* tetragonal MoAl<sub>2</sub>O<sub>6</sub> in P4<sub>2</sub>/mnm: HSE06 computed bandgap energy 2.2 eV
* tetragonal Al<sub>2</sub>CuV in P4/mmm: r²SCAN+rVV10 average volume per atom 14 Å^3/atom
* triclinic W<sub>8</sub>Cu<sub>3</sub>Bi<sub>4</sub>NaO<sub>32</sub> in P-1: HSE06 average volume per atom 13 Å^3/atom
* Cd2Sn2As3P in C2: HSEsol ΔE<sub>f</sub> -0.2 eV/atom
* orthorhombic Cu<sub>5</sub>Pd<sub>5</sub>La<sub>2</sub> in Pmmm, (101) surface: r2SCAN work function 3.6 eV
* monoclinic Y<sub>3</sub>N<sub>2</sub> in C2/m, (10-1) surface: r²SCAN+rVV10 work function 2.5 eV
* orthorhombic Ga<sub>2</sub>Mg<sub>5</sub>Sc in Immm: r²SCAN+rVV10 density ρ 3.02 g cm⁻³, cohesive energy of the solid 2.56 eV/atom, electronic density of states at the Fermi level N(E<sub>F</sub>) 0.464 per eV per atom
* orthorhombic InV<sub>5</sub>C<sub>2</sub> in Immm: r2SCAN magnetic moment per atom 0.0 Bohr magnetons per atom
* trigonal Pt<sub>2</sub>MgCaP<sub>2</sub> in P-3m1: r2SCAN magnetic moment per atom 0.0 Bohr magnetons per atom
* orthorhombic stannous fluoride, (101) surface: HSE06, as a correction to r²SCAN+rVV10 ionization energy I from DFT-HSE06 6.15 eV, EA (HSE06, most stable surface) 1.92 eV
* monoclinic AgGeSiP<sub>3</sub> in Cm: r2SCAN ΔE<sub>f</sub> -0.1 eV/atom
* rhombohedral MgHfB<sub>2</sub>O<sub>6</sub> in R-3: derived from HSE06, and from the study of self-trapping (r²SCAN+rVV10, with the carrier's self-interaction removed), with any spin-orbit correction computed bandgap with any SOC correction, minus the depth of the hole polaron level 4.58 eV
* triclinic Mo<sub>2</sub>VIn<sub>18</sub>O<sub>36</sub> in P1: r2SCAN ΔE<sub>f</sub> -1.9 eV/atom
* rhombohedral NpBi<sub>6</sub>O<sub>12</sub> in R-3: r2SCAN K<sub>0</sub> 58 GPa
* TaAs in I41md: r2SCAN γ (most stable face and termination) 1.80 J m-2
* α-copper(II) orthovanadate: r²SCAN+U K<sub>0</sub> 78 GPa [experimental value: bulk modulus 52 GPa (high-pressure synchrotron X-ray diffraction)]